ThV(BO3)2 (space group R-3)
functional: r2SCAN+U
bulk modulus: 142 GPa

cubic TiB12 (space group #225)
functional: r2SCAN
bulk modulus: 230 GPa

tetragonal Rb2TiAl2P4 (space group #132)
functional: r2SCAN+rVV10
bulk modulus: 37 GPa

trigonal GeAsSe (space group #164)
functional: r2SCAN+rVV10
bulk modulus: 39 GPa

SrCaN4 (space group P4/mmm)
functional: r2SCAN
bulk modulus: 79 GPa

orthorhombic ZrNb2V2O6 (space group #63)
functional: r2SCAN+U
bulk modulus: 189 GPa

hexagonal V2Be3Zn (space group #194)
functional: PBEsol
bulk modulus: 165 GPa

tetragonal BaRu2Sb2 (space group #139)
functional: r2SCAN
bulk modulus: 62 GPa

orthorhombic Mg3Sb2 (space group #43)
functional: r2SCAN
bulk modulus: 42 GPa
observed: Mg3Sb2 (P-3m1): bulk modulus = 36.4 GPa (resonant ultrasound spectroscopy)

hexagonal ScHfN2 (space group #194)
functional: r2SCAN
bulk modulus: 243 GPa

tetragonal BaCu9Zn4 (space group #140)
functional: r2SCAN
bulk modulus: 101 GPa

orthorhombic ZnGa3GeP5 (space group #20)
functional: r2SCAN
bulk modulus: 86 GPa